{"formula": "Li2Cu4AlSi", "sg": "P4/mmm", "xc": "r2SCAN meta-GGA", "V/N [Å³/atom]": 12}
{"formula": "TiOI2", "sg": "No. 44", "xc": "HSE06+D3", "V/N [Å³/atom]": 25}
{"formula": "EuTl", "sg": "No. 221", "xc": "r2SCAN meta-GGA", "V/N [Å³/atom]": 31}
{"formula": "AgHgSI", "sg": "Pna21", "xc": "r2SCAN+rVV10", "V/N [Å³/atom]": 29, "observed": "AgHgSI (Pmma): volume 29.06 Å³/atom (diffraction)"}